First-principles data

r2SCAN predicts that the TiVC(110) surface in I-42d, #122 (7.3-Å-thick slab) has a spin polarization near the Fermi level of 28.44 % and a max. atomic spin moment m_s of 1.873 Bohr magnetons.
LDA gives the thallium gallium diselenide(100) surface in I4/mcm, #140 (15.9-Å-thick slab) an electron affinity (EA) of 5.39 eV.
HSE06 gives the Sc₂Zn₂Sn(100) surface in P4/mbm, #127 (10.2-Å-thick slab) (remark: doubtful: it includes the strain energy of another functional's geometry) an E_surf of 1.25 J/m².
HSE06 predicts that the Rh₄InSn₆(001) surface in I-42m, #121 (14.5-Å-thick slab) has a WF of 4.67 eV.
r2SCAN predicts that L12 Fe₃Ga has a net spin moment of 1.81 μB/atom.
r2SCAN gives the (110) surface of Fe4Rh5Zn in P4/mmm (8.4 Å film) a net spin moment of 1.79 μB/atom.
LDA gives CeNiAlSi₃ in Cmcm, #63 (remark: doubtful: it includes the strain energy of another functional's geometry) a formation energy per atom of -0.53 eV/atom.
r2SCAN gives a germanium atom occupying a silicon lattice site in V₂SiO₅ in I4₁/amd, #141 (on 1 of 4 sublattice sites) a total magnetic moment per cell of 16 Bohr magnetons and a max. atomic spin moment m_s of 1.660 Bohr magnetons.
PBEsol gives NiTi in I4/mmm, #139 a density of states within about 0.4 eV of the Fermi energy of 1.188 states/eV per atom, a spin polarization near the Fermi level of -0.57 % and a max. atomic spin moment m_s of 0.086 Bohr magnetons.
PET-MAD-S 1.6 (machine-learned potential) gives SrMgGaGe₂ in I-4m2, #119 a formation energy per atom of -0.46 eV/atom.
r2SCAN predicts that CrWMn₂Rh₁₂ in I4/mmm, #139 has a formation energy per atom of -0.23 eV/atom.
r2SCAN gives an iridium atom occupying a tin lattice site in kesterite CZTSe in I-4, #82 (doped with 12.5% iridium) (remark: doubtful: the moment doesn't fit the electron count, so bands are partly filled on this k-mesh) a total magnetic moment per cell of 0.500 Bohr magnetons and a max. atomic spin moment m_s of 0.226 Bohr magnetons.
SCAN gives HfNb5B4 in P4/m a density of states within about 0.4 eV of the Fermi energy of 0.396 states/eV per atom.
HSEsol+SOC gives the Mg₈Bi(100) surface in I4/mmm, #139 (9.7-Å-thick slab) a calculated bandgap of 0.00 eV.
r2SCAN predicts that the CrFe₂Rh₃(010) surface in Cmmm, #65 (5.6-Å-thick slab) has a net spin moment of 1.85 μB/atom.
PET-OMat-S (machine-learned potential) predicts that Si substituting for As in MgPt5As in P4/mmm (1 in 4) has a substitution energy of -1.21 eV.
r2SCAN predicts that a neutral cobalt-site vacancy (site 3 of 3) in MoCo₅PtAl in Amm2, #38 (periodic cell with 32 atoms) (remark: doubtful) has a density of states within about 0.4 eV of the Fermi energy of 0.942 states/eV per atom, a spin polarization near the Fermi level of -35.21 %, a total magnetic moment per cell of 19.39 Bohr magnetons and a max. atomic spin moment m_s of 1.474 Bohr magnetons.
HSE06 predicts that the Ag₃Sn(100) surface in Imm2, #44 (4.7-Å-thick slab) has a density of states within about 0.2 eV of the Fermi energy of 0.180 states/eV per atom.
HSE06 predicts that W2Fe3P in P63/mmc has a density of states within about 0.4 eV of the Fermi energy of 0.312 states/eV per atom, a spin polarization near the Fermi level of -3.50 % and a max. atomic spin moment m_s of 2.949 Bohr magnetons.
HSE06 gives a neutral cesium-site vacancy (next to 3 Br and 3 Cl) in Cs₃ClBr₂ in P-3m1, #164 (periodic cell with 24 atoms) (remark: doubtful: the run may have ended in a false, metastable or unconverged electronic or spin state) a calculated energy of the lowest unoccupied state relative to the highest occupied state of 0.000 eV.
HSE06 gives Pt substituting for Al in AgAlO2 in P63/mmc (1 in 8) (remark: doubtful: the moment doesn't fit the electron count, so bands are partly filled on this k-mesh) a calculated widest DOS gap near the Fermi level E_F of 2.113 eV, a calculated energy of the lowest unoccupied state relative to the highest occupied state of 0.000 eV, a total magnetic moment per cell of 0.778 Bohr magnetons and a max. atomic spin moment m_s of 0.262 Bohr magnetons. Experiment gives undoped AgAlO2 (Pna21) a band gap of 2.83 eV.
r2SCAN predicts that a sheet of Al6Te5Se (remark: doubtful) has an ionization energy of 5.30 eV.
N12-SX predicts that a thin film exposing the (10-10) face of AlSiO₃ (about 8 Å thick, orientation given in the ordered crystal's axes, with sulfur in place of the outermost oxygen) has a calculated bandgap of 4.21 eV.
PBEsol gives a bismuth atom occupying a cobalt lattice site in PdCoO₂ delafossite (doped with 25% bismuth) a density of states within about 0.4 eV of the Fermi energy of 0.536 states/eV per atom.